Simulation summary

At the r2SCAN+U level, MgCo2O3 [Cmmm] shows a largest atomic moment of 2.59 μB, a magnetisation of 0.00 T and a lead of parallel spins over the best other order of -74 meV per magnetic atom.
At the r2SCAN meta-GGA level, Co3Ir [P63/mmc] shows a largest atomic moment of 2.02 μB, a magnetisation of 1.60 T, a size of the spin polarisation at Fermi level of 59 % and a lead of parallel spins over the best other order of 59 meV per magnetic atom.
According to r2SCAN meta-GGA, Ba3Nb2Mo2O12 [Fdd2] has a largest atomic moment of 0.78 μB, a magnetisation of 0.00 T, a size of the spin polarisation at Fermi level of 0.00 % and a lead of parallel spins over the best other order of -48.7 meV per magnetic atom.
At the r2SCAN+rVV10 level, CaCdVO3Te [P21] (remark: the magnetic order is undecided) shows a largest atomic moment of 0.84 μB, a magnetisation of 0.05 T, a size of the spin polarisation at Fermi level of 68 % and a lead of parallel spins over the best other order of -8 meV per magnetic atom.
According to r2SCAN meta-GGA, BaCu4O5 [C2/m] has a largest atomic moment of 0.57 μB, a magnetisation of 0.00 T, a size of the spin polarisation at Fermi level of 0.00 % and a lead of parallel spins over the best other order of -38 meV per magnetic atom.
According to r2SCAN+U+rVV10, NiSb3O6 [P-3] has a largest atomic moment of 1.70 μB, a magnetisation of 0.00 T and a lead of parallel spins over the best other order of -12 meV per magnetic atom.
At the r2SCAN meta-GGA level, Mn2CoGa [Cmcm] shows a largest atomic moment of 3.45 μB, a magnetisation of 1.89 T, a size of the spin polarisation at Fermi level of 2 % and a lead of parallel spins over the best other order of 116 meV per magnetic atom. Measurements on Mn2CoGa (F-43m) find a saturation moment per atom of 0.505 μB (polycrystal, SQUID magnetometry at 5 K in 5 T).
At the r2SCANh level, MnVO3 [P-1] shows a largest atomic moment of 4.05 μB, a magnetisation of 0.00 T and a lead of parallel spins over the best other order of -18 meV per magnetic atom.
At the r2SCAN+U level, VOF [Pna21] shows a largest atomic moment of 1.52 μB, a magnetisation of 0.72 T and a lead of parallel spins over the best other order of 15.3 meV per magnetic atom.
At the r2SCAN meta-GGA level, Cr2CN [C2/m] shows a largest atomic moment of 2.07 μB, a magnetisation of 0.00 T, a size of the spin polarisation at Fermi level of 0.00 % and a lead of parallel spins over the best other order of -76 meV per magnetic atom.
At the r2SCAN meta-GGA level, Ba5Ta2W2O13 [Cmcm] shows a largest atomic moment of 1.08 μB and a magnetisation of 0.00 T.
At the r2SCAN+U level, NbWO5 [C2/c] shows a largest atomic moment of 0.42 μB, a magnetisation of 0.00 T and a lead of parallel spins over the best other order of -1 meV per magnetic atom.
At the r2SCAN+U level, infinite-layer CaCuO2 shows a largest atomic moment of 0.55 μB and a magnetisation of 0.00 T. In experiments on it, the ordered moment is 0.51 μB (for Cu).
At the r2SCAN+U level, Ni3TiO5 [P-3] shows a largest atomic moment of 1.65 μB, a magnetisation of 0.00 T and a lead of parallel spins over the best other order of -78 meV per magnetic atom.
At the r2SCAN meta-GGA level, Ba3SrZr2Re2O12 [Pn-3m] shows a largest atomic moment of 1.32 μB, a magnetisation of 0.00 T and a lead of parallel spins over the best other order of -125 meV per magnetic atom.
At the r2SCAN meta-GGA level, Li2NiSc2S5 [R-3m] (remark: the magnetic order is undecided) shows a largest atomic moment of 1.22 μB, a magnetisation of 0.10 T, a size of the spin polarisation at Fermi level of 53 % and a lead of parallel spins over the best other order of 0.0 meV per magnetic atom.
According to r2SCAN+U+rVV10, V2WO7 [P21/c] (remark: the magnetic order is undecided) has a largest atomic moment of 0.77 μB, a magnetisation of 0.00 T and a lead of parallel spins over the best other order of -5 meV per magnetic atom.
At the r2SCAN+U level, NiCr2GeO6 [Pnma] shows a largest atomic moment of 2.31 μB, a magnetisation of 0.00 T and a lead of parallel spins over the best other order of -34 meV per magnetic atom.
At the DFT (PBEsol) level, MnFeB2 [Pmmn] (remark: the magnetic order is undecided) shows a largest atomic moment of 1.44 μB, a magnetisation of 1.00 T, a size of the spin polarisation at Fermi level of 32 % and a lead of parallel spins over the best other order of 2 meV per magnetic atom. Experiment gives MnFeB2 (alloy, Pnma) a saturation moment per atom of 0.6816 μB (magnetometry).
At the r2SCAN meta-GGA level, Ta3Fe6ZnGeSb [Imm2] shows a largest atomic moment of 1.83 μB, a magnetisation of 0.00 T, a size of the spin polarisation at Fermi level of 0.00 % and a lead of parallel spins over the best other order of -175 meV per magnetic atom.
At the r2SCAN meta-GGA level, CoPd3Cu4 [Im-3m] (remark: the magnetic order is undecided) shows a largest atomic moment of 1.97 μB, a magnetisation of 0.00 T, a size of the spin polarisation at Fermi level of 0.00 % and a lead of parallel spins over the best other order of -3 meV per magnetic atom.
According to r2SCAN meta-GGA, LaNbO3 [P4/mbm] has a largest atomic moment of 0.48 μB, a magnetisation of 0.00 T, a size of the spin polarisation at Fermi level of 0.00 % and a lead of parallel spins over the best other order of -26 meV per magnetic atom.
According to r2SCAN+rVV10, LiV2S4 [F-43m] has a largest atomic moment of 1.39 μB, a magnetisation of 0.29 T and a lead of parallel spins over the best other order of 12 meV per magnetic atom.
At the r2SCAN meta-GGA level, Rh3RuO8 [Immm] (remark: the magnetic order is undecided) shows a largest atomic moment of 0.27 μB, a magnetisation of 0.00 T and a size of the spin polarisation at Fermi level of 0.00 %.